At the HSE06+D3 level, LiAgAl2Se4 [I-4] shows an energy of formation of -0.97 eV per atom. According to r2SCAN meta-GGA, NiO2 [C2/m] has an energy of formation of -0.85 eV per atom. At the r2SCAN+rVV10 level, orthorhombic thallium mercury zinc sulfide (Tl$_{2}$Hg$_{2}$ZnS$_{4}$) [Ibam] shows an energy of formation of -0.44 eV per atom. At the HSE06 hybrid DFT level, orthorhombic copper arsenide (CuAs$_{2}$) [Pca2$_{1}$] shows an energy of formation of -0.05 eV per atom. In experiments on CaNb2O6 (Pbcn), the formation enthalpy is -2664 kJ/mol (powder, 298.15 K). According to r2SCAN+U, CaNb2O6 [P-3] has an energy of formation of -3.19 eV per atom. At the r2SCAN meta-GGA level, orthorhombic HgCs$_{2}$SiSe$_{4}$ [Fddd] shows an energy of formation of -0.92 eV per atom. According to r2SCAN meta-GGA, monoclinic palladium gallium oxide (Pd$_{6}$Ga$_{2}$O$_{9}$) [P2/m] has an energy of formation of -0.99 eV per atom. At the r2SCAN+U level, Cu3Nb7O19 [C2] shows an energy of formation of -2.59 eV per atom. According to r2SCAN+rVV10, tetragonal lithium calcium tin sulfide (Li$_{2}$CaSnS$_{4}$) [I$\bar{4}$2m] has an energy of formation of -1.38 eV per atom. At the r2SCAN+U level, triclinic cesium nickel vanadium oxide (Cs$_{4}$NiVO$_{6}$) [P$\bar{1}$] shows an energy of formation of -1.87 eV per atom. According to r2SCAN+rVV10, chalcopyrite CuBS$_{2}$ has an energy of formation of -0.47 eV per atom. At the r2SCANh level, tetragonal sodium gallium selenide (NaGaSe$_{2}$) [I$\bar{4}$2d] shows an energy of formation of -1.05 eV per atom. At the r2SCAN+rVV10 level, rhombohedral beryllium titanium oxide (BeTiO$_{3}$) [R$\bar{3}$c] shows an energy of formation of -3.10 eV per atom. At the r2SCAN meta-GGA level, monoclinic plutonium oxide (PuO$_{3}$) [C2/c] shows an energy of formation of -2.59 eV per atom. At the r2SCAN meta-GGA level, tetragonal iron aluminum germanide (FeAlGe) [I4mm] shows an energy of formation of -0.04 eV per atom. At the r2SCAN meta-GGA level, tetragonal SnZn$_{2}$SiAs$_{4}$ [I$\bar{4}$] shows an energy of formation of -0.26 eV per atom.